DFT results

Formula & Space group & Case & Functional & Result & observed \\
\hline
trigonal SrInAs & P3m1 & - & RPBE & calculated band gap 0.47 eV & - \\
layered perovskite K$_{2}$MgF$_{4}$ & - & - & MACE-MPA-0 (machine-learned potential) & volume 15.7 Å³/atom & - \\
tetragonal FeCo$_{2}$Ni & P4/mmm & (100) biaxial strain, ε$_{∥}$ = +1%, ε$_{⊥}$ = 0 & GGA-PBE & calculated band gap 0.00 eV & - \\
W2MoN3 & Imm2 & Imm2 order with 42% unlike pairs & optB86b-vdW & density of states within about 0.4 eV of the Fermi level 0.540 states/eV per atom & - \\
CuC5N3H4S & P21 & +1% biaxial strain in the (001) plane, other dimensions held & PBE+D3(BJ) & mean distance to the nearest neighbour 1.235 Å; shortest distance from Cu to its first shell of neighbours 1.888 Å; longest distance from Cu to its first shell of neighbours 1.993 Å & - \\
orthorhombic FeCoPtNi & Pmmm & - & MACE-MPA-0 (machine-learned potential) & shear modulus (Hill average) 102.0 GPa; Young's modulus (Hill average) 262.6 GPa; Poisson's ratio (Hill average) 0.288; longitudinal speed of sound in a polycrystal 5.309 km/s; transverse speed of sound in a polycrystal 2.898 km/s; elastic Debye temperature 413.5 K & - \\
CsPbCl$_{2}$Br perovskite & P4/mmm & -3% axial strain along [100] at fixed cross-section & GGA-PBE & mean electron effective mass 0.22 m_e & - \\
orthorhombic In$_{2}$TeS & Fmmm & biaxially strained by +1% in the (100) plane & PET-MAD-S 1.6 (machine-learned potential) & energy relative to the unstrained cell 0.729 meV/atom; mean in-plane stress, positive in tension 0.372 GPa & - \\
Hg5SeTe4 & R3m & - & GGA-PBEsol & volume 33.5 Å³/atom & - \\
Zr4Se7S & - & sheet, on the lattice of Mo4Se7S & GGA-PBE & work function 5.30 eV & - \\
zinc-blende CdS & F-43m & - & GGA-PBEsol & formation energy -0.63 eV/atom & formation enthalpy -148 kJ/mol (give or take 0.022, at 298 K, by oxide melt solution calorimetry) \\
tetragonal CsAgF$_{2}$ & P4/mmm & - & mBJ & mean electron effective mass 0.62 m_e & - \\
hexagonal K$_{3}$Cl$_{2}$Br & P$\bar{6}$m2 & - & HSE06 hybrid DFT & calculated band gap 5.47 eV & - \\
monoclinic V$_{2}$Sn$_{2}$S$_{7}$Se & Cm & ferromagnetic order & GGA-PBE & lattice constant a 12.34 Å; lattice constant b 7.722 Å; lattice constant c 6.701 Å; density 3.940 g/cm³; mean distance to the nearest neighbour 2.391 Å; β of the conventional cell 121.9 ° & - \\
cubic La$_{2}$CuTiSe$_{6}$ & Fm$\bar{3}$m & - & MACE-MPA-0 (machine-learned potential) & formation energy -1.09 eV/atom & - \\
rhombohedral W$_{4}$CoNi & R$\bar{3}$m & pressurized to 9 GPa & GGA-PBEsol & density of states within about 0.2 eV of the Fermi level 1.090 states/eV per atom; spin polarisation near the Fermi level -4.27 %; largest spin moment on one atom 0.505 μB & - \\
rhombohedral NaAl$_{2}$As$_{2}$ & R$\bar{3}$m & with the lattice vectors of NaSn$_{2}$As$_{2}$ & optB88-vdW & density of states within about 0.2 eV of the Fermi level 0.292 states/eV per atom & - \\
orthorhombic Pd$_{5}$NiGe$_{3}$ & Amm2 & +3.6% axial strain along [010] at fixed cross-section & revTPSS & density of states within about 0.2 eV of the Fermi level 0.240 states/eV per atom & - \\
tetragonal SnZnO$_{2}$ & P4mm & - & rev-vdW-DF2 & volume 17.1 Å³/atom & - \\
B6N5P & Cm & -2% biaxial strain in the (010) plane & GGA-PBEsol & volume 6.5 Å³/atom & - \\
cubic Eu$_{3}$FeO & Pm$\bar{3}$m & with the lattice vectors of Eu$_{3}$GaO & GGA-PBE & largest spin moment on one atom 6.522 μB & - \\
monoclinic Pb$_{2}$GeSi$_{5}$ & Cm & - & GGA-PBE & volume 25.4 Å³/atom & - \\
orthorhombic CoNiCuAl$_{3}$ & Cmcm & - & PET-OMAD-S (machine-learned potential) & volume 12.2 Å³/atom & - \\
orthorhombic Sr$_{2}$PdO$_{3}$ & Immm & [001] axis strained uniaxially by +2% & WC & volume 14.9 Å³/atom & unstrained Sr2PdO3 (Immm): volume 15.05 Å³/atom (diffraction) \\